Simulation summary

When PtS2 (P-3m1) is measured, the formation enthalpy is -26 kcal/mol, or -0.376 eV/atom (298 K). At the vdW-DF-cx level, 1T-PtS2 (space group P-3m1) shows a formation energy of -0.41 eV/atom.

When ZnAl2O4 (Fd-3m) is measured, the volume is 9.44 Å³/atom (diffraction). According to PBEsol, ZnAl2O4 spinel (space group Fd-3m) has a cell volume per atom of 9.5 Å³ per atom.